Simulation summary

Compound & Space group & Case & observed & Functional & Remark & Calculated band-gap energy [eV] \\
\hline
zinc-blende Si$_{0.5}$Ge$_{0.5}$ & - & +2% biaxial strain in (110), no Poisson relaxation & Si0.5Ge0.5 (alloy, amorphous): optical gap 1.43 eV (film, hydrogenated a-Si,Ge:H, about 50 at.% Ge, magnetron sputtered, Tauc plot) & SOGGA11-X & - & 2.7 \\
LiSn2Br5 & P1 & - & - & GW (G₀W₀@r2SCAN) & - & 3.1 \\
trigonal Rh$_2$In$_2$Sn & No. 164 & biaxially strained by +3% in the (0001) plane & - & optB86b-vdW & - & 0.0 \\
cubic YRhTe & No. 216 & -2.4% biaxial strain in (111), no Poisson relaxation & - & HSE06 hybrid DFT & - & 1.1 \\
stannite silver zinc tin sulfide & - & - & - & CAM-B3LYP & - & 4.1 \\
monoclinic ordered Mg$_{1.5}$Zn$_{0.5}$OS & No. 5 & - & - & DSH & - & 4.4 \\
tetragonal TiMo$_2$Al$_2$ & No. 127 & - & - & HSEsol+SOC & - & 0.0 \\
orthorhombic SrYAgS$_2$Se & No. 63 & - & - & LMBJ & - & 2.2 \\
monoclinic nickel tantalate & No. 12 & - & - & TASK & - & 2.4 \\
monoclinic ordered Sn$_{0.5}$Ge$_{0.5}$Se$_{0.5}$Te$_{0.5}$ & No. 11 & [010] axis strained by +2%, remaining dimensions unchanged & - & rSCAN & - & 0.6 \\
trigonal LuSc$_2$S$_3$ & No. 164 & - & - & r2SCAN+SOC & - & 0.0 \\
cubic MgAg$_4$Sn & No. 216 & lattice parameters set to MgCu$_4$Sn values & - & HISS+SOC & - & 0.0 \\
rhombohedral CuGaW$_2$O$_6$ & No. 146 & biaxially strained by +0.8% in the (0001) plane & - & AM05 & - & 0.0 \\
tetragonal ordered Cd$_{0.5}$Hg$_{0.5}$S & No. 122 & - & - & HISS+SOC & - & 1.6 \\
orthorhombic ordered GeSe$_{0.25}$Te$_{0.75}$ & No. 65 & - & - & revTPSS & doubtful: the gap is so narrow that the bands may be crossed or inverted & 0.1 \\
MgTe & P-3m1 & - & MgTe (F-43m): band gap 3.6 eV & DD-RSH-CAM & - & 3.1 \\
monoclinic PtTe$_5$ & No. 10 & - & - & HSEsol & - & 0.0 \\
NiAs-type IrSn & - & 1.5 GPa & - & HSE06 hybrid DFT & - & 0.0 \\
Ta3NbAsBi3 & Cm & - & - & DFT-LDA & - & 0.0 \\
trigonal Cs$_2$LiScCl$_6$ & No. 164 & - & - & HSEsol & - & 5.5 \\
monoclinic ordered In$_{0.4}$Ga$_{0.4}$Al$_{0.2}$As$_{0.8}$P$_{0.2}$ & No. 8 & - & - & HSE06 hybrid DFT & - & 1.3 \\
tetragonal CdGa$_2$PbAs$_4$ & No. 121 & - & - & PBE0-1/3 & - & 1.2 \\
In3AlTe6 & Cm & - & - & r2SCAN+D4 & - & 0.2 \\
monoclinic ordered WSnTe$_{2.5}$Se$_{1.5}$ & No. 6 & - & - & M06-SX & - & 0.0 \\